Simulation summary

## SnGa5In8 (I-4, No. 82)
r2SCAN results
calculated Eg: 0.00 eV

## C14H14N4O4Zn (Cc, No. 9)
HSE06 results
calculated Eg: 4.34 eV

## ScRh5 (Cmmm)
r2SCAN results
calculated Eg: 0.00 eV

## Ga3IrCa (I4mm, No. 107)
r2SCAN results
calculated Eg: 0.00 eV

## ScNaS2 (R-3m, No. 166)
HSE06 results
calculated Eg: 2.74 eV

## CdAgNaSe2 (P3m1, No. 156)
HSE06 results
calculated Eg: 0.78 eV

## Ni15MgGe4 (P4/mmm, No. 123)
r2SCAN results
calculated Eg: 0.00 eV

## TiCs2Te2S (C2/m, No. 12)
r2SCAN+rVV10 results
calculated Eg: 1.04 eV

## BaBSe3 (P2_1/c, No. 14)
HSE06 results
calculated Eg: 2.11 eV

## ordered Ga0.25Al0.75N (P-43m, No. 215)
HSE06 results
calculated Eg: 4.63 eV
experimental value: Ga0.25Al0.75N (alloy, wurtzite, P63mc): band gap = 5.25 eV (film, 300 K, deep-UV photoluminescence)

## Cu2Pt3 (R-3m, No. 166)
r2SCAN results
calculated Eg: 0.00 eV

## Rb2NbI6O18 (R-3, No. 148)
HSE06 results
calculated Eg: 1.51 eV

## Mn4HgBr8 (R-3m, No. 166)
r2SCAN+U+rVV10 results
calculated Eg: 2.80 eV

## V6IrPt (Pm-3)
r2SCAN results
calculated Eg: 0.00 eV

## LuSb2O4Cl (P4/mmm, No. 123)
HSE06 results
calculated Eg: 1.80 eV

## Cu3VTe3Se (R3m)
HSE06 results
calculated Eg: 1.10 eV

## BiCdBaF (P4/nmm, No. 129)
HSE06 results
calculated Eg: 0.75 eV

## TmDy2Rb3S6 (C2/m, No. 12)
HSE06 results
remark: 4f levels left out
calculated Eg: 3.21 eV

## C14H26N2O8 (C2, No. 5)
HSE06 results
calculated Eg: 4.55 eV

## YbSr3I8 (Cm, No. 8)
r2SCAN+rVV10 results
calculated Eg: 1.26 eV

## CdPo (F-43m)
HSE06 results
calculated Eg: 0.18 eV

## Zn6Au2Sr (P4/mmm, No. 123)
r2SCAN results
calculated Eg: 0.00 eV

## Ba2AgN (Cmcm)
r2SCAN+rVV10 results
calculated Eg: 0.00 eV

## NpCe2O6 (P-3m1, No. 164)
HSE06 results
calculated Eg: 1.97 eV

## VLaN3 (P1, No. 1)
HSE06 results
calculated Eg: 1.62 eV

## β-Ta (P4_2/mnm, No. 136)
r2SCAN results
calculated Eg: 0.00 eV
experimental value: Ta (phase not stated): band gap = 0 eV (a metal, no gap)

## IrRhLa2As2O2 (P-4m2, No. 115)
r2SCAN results
calculated Eg: 0.00 eV

## RhHf3O (Cmcm, No. 63)
r2SCAN results
calculated Eg: 0.00 eV

## Au2PdO4 (P4/ncc, No. 130)
HSE06 results
calculated Eg: 0.00 eV

## Sc2CaSe4 (P2/m, No. 10)
HSE06 results
calculated Eg: 1.53 eV

## Tb2PrRb3Te6 (C2/m, No. 12)
HSE06 results
remark: 4f levels left out
calculated Eg: 1.92 eV

## TcTl2OF5 (Fmm2, No. 42)
HSE06 results
calculated Eg: 1.39 eV